DFT results

Rb2SrTaO3N (space group Pc, no. 7) | r²SCAN+rVV10 | bulk modulus B 65 GPa
GeNb2S4 (space group Pmma, no. 51) | r²SCAN+rVV10 | bulk modulus B 87 GPa
Zr30BeIn4CBi18 (space group P31m, no. 157) | r²SCAN | bulk modulus B 100 GPa
Al2HfS4 (space group P63/mmc, no. 194) | r²SCAN+D4 | bulk modulus B 45 GPa
Cu2Ta4O11 (space group C2/c, no. 15) | r²SCAN+U | bulk modulus B 189 GPa
Ti3GaO (space group Cmcm, no. 63) | r²SCAN | bulk modulus B 166 GPa
Mg2GeTe4 (space group Pnma) | r²SCAN+rVV10 | bulk modulus B 38 GPa
PbCeSi2O8 (space group I-4m2, no. 119) | r²SCAN | bulk modulus B 153 GPa
LiMnVO4 (space group Cmcm, no. 63) | r²SCAN+U | bulk modulus B 100 GPa
CdAs4 (space group P21/c, no. 14) | r²SCAN | bulk modulus B 51 GPa
Sr2Bi3FeO12 (space group P-31m, no. 162) | r²SCAN | bulk modulus B 87 GPa
Nb2BN (space group Cmcm, no. 63) | r²SCAN | bulk modulus B 299 GPa
Ca3MgSnTe5 (space group R3m, no. 160) | r²SCAN | bulk modulus B 42 GPa
Mn13V2O30 (space group R-3, no. 148) | r²SCAN+U+rVV10 | bulk modulus B 59 GPa
Ti3V2Si3 (space group P63/mcm, no. 193) | GGA-PBEsol | bulk modulus B 172 GPa
hematite (ferric oxide) | r²SCAN | bulk modulus B 211 GPa [measured: bulk modulus 227 GPa]
ramsdellite TiO2 (space group Pnma) | r²SCAN+U | bulk modulus B 91 GPa [measured: bulk modulus 309 GPa (quasi-hydrostatic compression in a laser-heated diamond anvil cell)]
AgIn3Se5 (space group P1, no. 1) | r²SCAN+rVV10 | bulk modulus B 35 GPa
CeSn3O8 (space group P2/c, no. 13) | r²SCAN | bulk modulus B 169 GPa
Nb29Se6S4 (space group C2/m, no. 12) | r²SCAN | bulk modulus B 89 GPa
Ta8SeS (space group C2/m) | r²SCAN | bulk modulus B 138 GPa
Ba2La3AsSe2S2 (space group I4/mmm, no. 139) | GGA-PBEsol | bulk modulus B 62 GPa
ThPt2In (space group P63/mmc, no. 194) | r²SCAN | bulk modulus B 145 GPa
HfNiAl (space group P-62m, no. 189) | r²SCAN | bulk modulus B 158 GPa